BaPbZr2O6 (I4mm, No. 107), +0.5% uniaxial strain along [100] | MACE-MPA-0 (machine-learned potential) | volume 15.4 Å3/atom
Ba2SrTi3O9 (Amm2, No. 38), -1.5% biaxial strain in the (001) plane | rigid-ion Morse (force field) (remark: doubtful) | volume 12.3 Å3/atom
Ni2In3 (P-3m1, No. 164), -1% biaxial strain in the (0001) plane | PET-OMat-S (machine-learned potential) | volume 17.9 Å3/atom; vs measured: unstrained Ni2In3 (P-3m1): volume = 17.65 Å³/atom (diffraction)
CsRbZrF6 (P-3m1, No. 164), +0.75% uniaxial strain along [1-100] | MACE-MPA-0 (machine-learned potential) | volume 20.6 Å3/atom
ScInSn (F-43m) | PBEsol | volume 26.2 Å3/atom
PbCd5Se5Te (Cm, No. 8) | PET-MAD-S 1.6 (machine-learned potential) | volume 30.8 Å3/atom
zincblende GaN | PBE+D3(BJ)-ATM | volume 11.6 Å3/atom; vs measured: GaN (P63mc): volume = 11.52 Å³/atom (diffraction)
Mg2CdZnSe4 (Cm, No. 8) | MACE-MPA-0 (machine-learned potential) | volume 27.0 Å3/atom
Sb2O4Se (C2/m, No. 12), at 6 GPa | PBEsol (remark: doubtful) | volume 20.2 Å3/atom
NbWCo6 (P-6m2) | PBE | volume 11.8 Å3/atom
ordered Sn0.5Si0.5O2 (I41md, No. 109), +0.5% uniaxial strain along [001] | rigid-ion Morse (force field) | volume 10.2 Å3/atom
Sn2GeSiO8 (I-4, No. 82) | rigid-ion Morse (force field) | volume 10.5 Å3/atom
Hf4CN3 (Pm-3m, No. 221) | SCAN | volume 11.6 Å3/atom
CoNiSi4 (P4/mmm) | GFN1-xTB (tight binding) | volume 14.2 Å3/atom
GeSi5 (Imm2) | PBE | volume 20.9 Å3/atom
columbite TiO2, +1.6% uniaxial strain along [001] | optB88-vdW | volume 10.5 Å3/atom; vs measured: unstrained TiO2 (P42/mnm): volume = 10.39 Å³/atom (300 K, diffraction)